When ordered W0.25Mo0.75Se2 (Pmm2, no. 25) is calculated with DFT (r2SCAN), the calculated smallest direct gap is 1.339 eV.
When InAlO3 (Imma, no. 74) is calculated with DFT-PBEsol, the formation energy per atom is -2.33 eV/atom.
We ran optB86b-vdW on NiAuMg2 (P4/mmm) and found that its calculated bandgap energy is 0.00 eV.
We ran PET-OMat-S+D3(BJ) (machine-learned potential) on Ga2AlSbAs2 (P3m1, no. 156) (-3% uniaxial strain along [11-20]) and found that its energy relative to the unstrained structure is 6.591 meV/atom and its uniaxial stress (tension positive) is -2.790 GPa.
We ran optB88-vdW on Na2H2PCl (Pm, no. 6) (remark: doubtful) and found that its D(E) averaged from about 0.2 eV below to about 0.2 eV above EF is 0.082 states/eV per atom.
When Sr2ZrSnO6 (P4/mmm) is calculated with PET-OMat-S (machine-learned potential), the volume is 14.2 Å³/atom.
When Ruddlesden-Popper Ba2ZrO4 is calculated with PW91, the calculated smallest direct gap is 3.168 eV.
We ran hybrid DFT (HSE06) on Cd4SSeTe2 (P3m1) (P3m1 order with 20% unlike pairs) and found that its calculated bandgap energy is 0.92 eV.
When stishovite (SiO2) (P42/mnm) is calculated with DFT-PBE, the volume is 8.0 Å³/atom. Experimentally, it has a volume of 7.75 Å³/atom (diffraction).
We ran SevenNet-l3i5 (machine-learned potential) on body-centered tetragonal ZnO (at 3 GPa) and found that its min. optical phonon freq. at Γ (imag. as negative) is 39.49 cm^-1.
We ran DFT (r2SCAN) on Mg3S2Se (Cm) and found that its formation energy per atom is -1.59 eV/atom.
When TiTaNbRu3 (Pmm2) (at 4 GPa) is calculated with DFT-PBEsol, the volume is 14.8 Å³/atom.
When cubic ScN is calculated with hybrid DFT (HSE06) (remark: doubtful: the step to a band edge, which was taken from another method's bands, may not hold here), the calculated smallest direct gap is 2.027 eV. In the lab, ScN (Fm-3m) shows a smallest direct gap of 2.1 eV (rock-salt).
When a two-dimensional crystal of ordered MoSe0.5S1.5 (+2.4% uniaxial strain along a shortest lattice vector) is calculated with DFT-PBE, the orientationally averaged effective hole mass (harmonic average) is 2.742 m_0, the energy relative to the unstrained structure is 5.613 meV/atom and the 2D uniaxial stress σ (positive in tension) is 2.561 N/m.
When GaAlSe3 (R32, no. 155) is calculated with MACE-MPA-0+D3(BJ) (machine-learned potential), the elastic modulus C44 is 19.59 GPa, the ν (Hill average) is 0.347, the longitudinal wave velocity of the polycrystalline aggregate is 4.555 km s⁻¹, the speed of sound (shear waves, polycrystal) is 2.204 km s⁻¹ and the θD from the mean sound velocity is 268.4 K.
When InGaSSe (P-3m1) (+3.6% biaxial strain in the (0001) plane, other dimensions held) is calculated with PET-MAD-S 1.6+D3(BJ) (machine-learned potential), the min. optical phonon freq. at Γ (imag. as negative) is 18.86 cm^-1.
We ran GFN1-xTB (tight binding) on WS2 (P63/mmc) (+2% uniaxial strain along [11-20]) and found that its min. optical phonon freq. at Γ (imag. as negative) is 21.93 cm^-1.
We ran DFT-PBEsol on MgCdZn2S4 (P3m1) and found that its min. optical phonon freq. at Γ (imag. as negative) is 41.55 cm^-1 and its average ε∞ is 5.632.
We ran MACE-MPA-0 (machine-learned potential) on Heusler MgNi2In (Fm-3m) (+1.5% biaxial strain in the (001) plane, other dimensions held) and found that its energy relative to the unstrained structure is 4.446 meV/atom and its ⟨σ∥⟩ (tension positive) is 3.075 GPa.
We ran DFT-PBEsol on Hf2CuAl3 (Cm, no. 8) (-1% biaxial strain in the (001) plane) and found that its volume is 16.4 Å³/atom.
We ran DFT (r2SCAN) on fluorite CaF2 (+2% biaxial strain in the (001) plane) and found that its energy relative to the unstrained structure is 5.438 meV/atom and its ⟨σ∥⟩ (tension positive) is 3.626 GPa.
We ran DFT-PBEsol on Ba3SrSn4O12 (Pmm2, no. 25) (-2.4% uniaxial strain along [100]) and found that its distance from strontium to the furthest atom in its first coordination sphere is 3.258 Å and its average Poisson strain is 0.600 %.
When A15 Mo3Si (Pm-3n, no. 223) (-2% biaxial strain in the (110) plane) is calculated with DFT-PBE, the energy relative to the unstrained structure is 17.12 meV/atom and the ⟨σ∥⟩ (tension positive) is -9.463 GPa.
When SnGe3O8 (P2) (+1% uniaxial strain along [001]) is calculated with DFT-PBEsol, the lattice constant a is 4.427 Å, the cell length b is 5.431 Å, the unit-cell parameter c is 4.961 Å, the mass density is 6.470 g/cc, the mean nearest-neighbor separation is 1.890 Å and the minimum distance from O to its nearest neighbors is 1.860 Å.
We ran HSE06+D3(BJ) on wurtzite CdTe (P63mc, no. 186) (remark: doubtful: differences from other cells or methods may come from unequal k-meshes, smearings or other settings) and found that its calculated smallest direct gap is 1.591 eV. In experiments on CdTe (P63mc), the band gap is 1.47 eV (film, UV-Vis absorption).
When Sc2PbS4 (Pnma, no. 62) (+2.4% biaxial strain in the (001) plane) is calculated with DFT-PBEsol, the lattice constant a is 11.86 Å, the cell length b is 3.818 Å, the unit-cell parameter c is 13.32 Å, the mass density is 4.683 g/cc, the mean nearest-neighbor separation is 2.613 Å and the minimum distance from S to its nearest neighbors is 2.515 Å. When Sc2PbS4 (Pnma) is measured, a = 11.659, b = 3.753, c = 13.693 Å (diffraction, on the paper's own axes). When unstrained Sc2PbS4 (orthorhombic) is measured, the density is 4.711 g/cm³ (X-ray density).
We ran SevenNet-0 (machine-learned potential) on PtPdNi2Si4 (Pm, no. 6) (+2% biaxial strain in the (010) plane) and found that its volume is 13.9 Å³/atom.
When WMoS2Se2 (Pm, no. 6) is calculated with HSE06@PBE, the calculated bandgap energy is 1.26 eV. As measured, WMoS2Se2 (alloy, P63/mmc) has an optical gap of 1.74 eV (nanostructure, UV-Vis absorbance).
We ran PET-OMat-S (machine-learned potential) on HfTaSi2 (R-3m, no. 166) and found that its volume is 18.0 Å³/atom.
We ran DFT-PBE on TiHfCN (P4/mmm, no. 123) (+2.25% biaxial strain in the (001) plane) and found that its D(E) averaged from about 0.2 eV below to about 0.2 eV above EF is 0.305 states/eV per atom, its average band velocity magnitude at EF is 6.495 10⁵ m/s, its energy relative to the unstrained structure is 20.48 meV/atom and its ⟨σ∥⟩ (tension positive) is 12.70 GPa.
We ran PET-OMAD-S (machine-learned potential) on Pt2LiZn (P4/mmm, no. 123) and found that its min. optical phonon freq. at Γ (imag. as negative) is 96.37 cm^-1.
We ran DFT (LDA) on anatase TiO2 (I41/amd, no. 141) and found that its formation energy per atom is -3.46 eV/atom. In the lab, it shows a formation enthalpy of -939.7 kJ/mol (anatase, 298 K).